Task: estimate the vdW-DF result for AlB2-type CaSi2.
Answer: volume 21.6 Å³/atom
In experiments on CaSi2 (P-3m1), the volume is 22.25 Å³/atom (diffraction).

Q: What does DFT-PBE give for MgRuP2 (R3m)?
A: The volume is 20.8 Å³/atom.